| Compound | Symmetry | experimental value | Functional | Volume [Å³/atom] |
|---|---|---|---|---|
| Pd8InSb2 | C2/m | - | r2SCAN meta-GGA | 17 |
| cubic MnGe53 | F-43m, #216 | - | r2SCAN meta-GGA | 23 |
| Nb2(PO4)3 | R-3c | volume = 14.21 Å³/atom (diffraction) | r2SCAN+rVV10 | 14 |
| cubic GaSi28C3 | I-43m, #217 | - | B3LYP | 18 |